Computed values

Formula, Symmetry, Case, Functional, Result, measured
KLiSiF6, #131, -, DFT-r2SCAN, E_form -3.36 eV/atom, -
trirutile magnesium antimonate, -, start: r²SCAN, GW (G0W0@r2SCAN), calculated bandgap 3.95 eV, "band gap = 4.05 eV (powder, UV-vis diffuse reflectance)"
MgNiF6, R-3, -, DFT-r2SCAN, STH binding energy 0.48 eV; self-trapped hole level depth 1.17 eV, -
ZrHgCd2, #63, -, DFT-PBE, mass density 10.00 g cm⁻³; ΔE vs. competing phases 1 meV per atom; E_coh 2.07 eV/atom; DOS at EF 0.59 per eV per atom, -